DFT results

Task: estimate the GGA-PBEsol result for Ba$_2$TiPbO$_6$ (Amm2).
Answer: computed band gap 0.76 eV

Task: estimate the PW91 result for cubic SrVO3 (Pm-3m) (+1% biaxial strain in the (111) plane).
Answer: net moment 0.00 μB per atom

Task: estimate the RPBE result for Si3P4 (P63/m) (at 3 GPa).
Answer: volume 21.3 Å³ per atom

Task: estimate the GGA-PBEsol result for Co$_4$Mn$_3$Al (Im$\bar{3}$m).
Answer: energy of formation -0.16 eV per atom

Q: What does rev-vdW-DF2 give for BeAl (P$\bar{6}$m2) (pressurized to 4 GPa)?
A: The density of states within about 0.2 eV of the Fermi level is 0.390 states/eV per atom and the mean Fermi velocity is 11.39 10⁵ m/s.

Task: estimate the revPBE result for iron monoaluminide (FeAl) (Pm$\bar{3}$m) ((001)-plane biaxial strain: -0.8%).
Answer: volume 12.1 Å³ per atom
Experimentally, unstrained FeAl (Pm-3m) has a volume of 12.32 Å³/atom (diffraction).

Q: What does GGA-PBEsol give for In$_2$GaPAs$_2$ (Imm2) ((100)-plane biaxial strain: +1.5%)?
A: The computed band gap is 0.00 eV.

Task: estimate the PET-OMAD-S (machine-learned potential) result for ordered Na$_{0.5}$Li$_{0.5}$Sn$_2$As$_2$ (P2/m) ((001)-plane biaxial strain: -1.6%).
Answer: energy relative to the unstrained cell 4.120 meV/atom and mean in-plane stress, positive in tension -1.771 GPa

Q: What does GGA-PBEsol give for IrNiGeSi (Pmn2$_1$) (+3% [010]/[001] shear strain)?
A: The density of states within about 0.2 eV of the Fermi level is 0.191 states/eV per atom, the energy relative to the unstrained cell is 5.241 meV/atom and the shear stress is 4.037 GPa.

Task: estimate the GFN1-xTB (tight binding) result for GeSi2 (C2/m) (+3.6% uniaxial strain along [100], other dimensions held).
Answer: computed band gap 0.32 eV

Q: What does GGA-PBEsol give for Mg4SnSiO8 (P3m1) (+0.5% uniaxial strain along [0001])?
A: The mean transverse strain is -0.134 %.

Q: What does Stillinger-Weber (force field) give for ordered HgS$_{0.4}$Se$_{0.4}$Te$_{0.2}$ (R3m)?
A: The volume is 27.8 Å³ per atom.

Task: estimate the GGA-PBE result for orthorhombic tridymite (silicon(IV) oxide) (C222$_1$) (under uniaxial strain of -0.75% in the [100] direction).
Answer: longest distance from Si to its first shell of neighbours 1.637 Å and mean transverse strain -0.134 %

Q: What does GW (G₀W₀@LDA) give for ReO3-type aluminum trifluoride?
A: The computed band gap is 12.48 eV.
When AlF3 (R-3c) is measured, the band gap is 11.0 eV (approximate value).

Task: estimate the PBE+D3(BJ) result for WSeTe (P6$_3$mc) (under uniaxial strain of +2% in the [11$\bar{2}$0] direction).
Answer: hole mass (harmonic mean over directions) 0.893 m_e, energy relative to the unstrained cell 4.222 meV/atom and uniaxial stress, positive in tension 3.005 GPa

Q: What does RPBE give for dilithium oxide (Li$_2$O) (Pn$\bar{3}$m) (remark: without LO-TO splitting)?
A: The top optical phonon is 723 cm⁻¹.
Experiment gives Li2O (antifluorite, Fm-3m) a highest zone-centre phonon of 520 cm⁻¹ (powder, Raman spectroscopy).

Task: estimate the DFT-LDA result for sodium metaniobate (NaNbO$_3$) (R3c).
Answer: energy of formation -2.83 eV per atom
When NaNbO3 (orthorhombic, Pbcm) is measured, the formation enthalpy is -1287 kJ/mol (298 K).

Task: estimate the GGA-PBEsol result for Ru$_3$Co (P$\bar{6}$m2) (under biaxial strain of +2% in the (0001) plane, other dimensions fixed).
Answer: mean distance to the nearest neighbour 2.574 Å, shortest distance from Co to its first shell of neighbours 2.552 Å and longest distance from Co to its first shell of neighbours 2.713 Å

Q: What does GGA-PBEsol give for ordered KTa$_{0.5}$Nb$_{0.5}$O$_3$ (Amm2)?
A: The longest distance from Nb to its first shell of neighbours is 2.107 Å.

Q: What does PBEsol+D3 give for beta-indium(II) selenide?
A: The volume is 28.0 Å³ per atom.

Q: What does PBE+U give for Fe$_2$VAs$_3$O$_{12}$ (Cmm2)?
A: The energy of formation is -1.77 eV per atom.

Task: estimate the PW91 result for pyrochlore Lu2Hf2O7 (Fd-3m).
Answer: mean electron mass 0.53 electron masses

Task: estimate the EAM (force field) result for MgAg$_2$ (Cmcm).
Answer: energy relative to the Fd-3m structure -31.79 meV/atom

Task: estimate the GGA-PBE result for HgZnS2 (R3m).
Answer: volume 23.4 Å³ per atom